First-principles data

Sn6SiO8 (F-43m) (at 7.5 GPa) was studied in DFT-HSE06, where its calculated Eg equals 1.38 eV.
Within HSE06+D3(BJ), ordered V2Te0.5Se0.5 (#74) is found to have a calculated Eg of 0.00 eV.
VMoGe4 (#12) was studied in DFT-HSE06, where its calculated Eg equals 0.00 eV.
MgCN2 (R-3m) (+3% uniaxial strain along [0001]) was studied in GLLB-SC, where its calculated Eg equals 5.90 eV.
Within DFT-HSE06, ordered Ba0.5Sr0.5Te (#160) is found to have a calculated Eg of 2.46 eV.
When TiO2 (P42/mnm) is measured, the band gap is 3.03 eV (rutile, bulk). Within DFT (LDA), rutile (titania) is found to have a calculated Eg of 1.77 eV.
Within DFT-PBEsol, Mg4ZnCdS6 (#12) (under 10 GPa pressure) is found to have a calculated Eg of 1.68 eV.
Within DFT-HSE06, Pd7In (#139) is found to have a calculated Eg of 0.00 eV.
In2AlGaTe4 (P1) was studied in DFT-r2SCAN, where its calculated Eg equals 0.84 eV.
Within r2SCANh, SrAgAsO4 (Cmcm) is found to have a calculated Eg of 2.77 eV.
In the lab, CeO2 (Fm-3m) shows a band gap of 3.2 eV (approximate value). ceria (cerium(IV) oxide) was studied in HISS, where its calculated Eg equals 4.28 eV.
Within DFT (LDA), Al3P2Sb (#119) (uniaxially strained by -1% along [001]) is found to have a calculated Eg of 0.95 eV.
V6Mo3MnCr2 (#65) (uniaxially strained by +1.2% along [010]) was studied in SCAN+rVV10, where its calculated Eg equals 0.00 eV.
Na2InGaS4 (#82) was studied in DFT (LDA), where its calculated Eg equals 2.20 eV.
Within DFT-HSE06, ZnAlAsS (#160) ((10-10) plane strained biaxially by +3%, remaining dimensions unchanged) is found to have a calculated Eg of 1.90 eV.
Experiment gives LiTaO3 (R3c) a band gap of 4.8 eV (powder, UV-vis diffuse reflectance). Within DFT-HSE06, ferroelectric LiTaO3 (R3c) is found to have a calculated Eg of 5.43 eV.
Within vdW-DF2, Cs2Li2ZrSe4 (#21) is found to have a calculated Eg of 2.44 eV.
TaRu5Si4 (#123) ((110) plane strained biaxially by +1.5%, remaining dimensions unchanged) was studied in PBEsol+DMFT, where its calculated Eg equals 0.00 eV.
Within DFT-HSE06, YInP2O8 (I-4m2) is found to have a calculated Eg of 5.30 eV.
Li7TaO6 (R3) (-2.25% biaxial strain in the (11-20) plane, other dimensions held) was studied in rev-vdW-DF2, where its calculated Eg equals 4.65 eV.
ordered Zr0.25Ti0.75S2 (#166) was studied in HSE06+D3(BJ), where its calculated Eg equals 0.79 eV.
HfPb2GeO8 (#44) was studied in DD-r2SCANH, where its calculated Eg equals 2.22 eV.
NiAu2In (#123) was studied in DFT-HSE06, where its calculated Eg equals 0.00 eV.
Within DFT-HSE06, LaMnNbO6 (#149) is found to have a calculated Eg of 4.01 eV.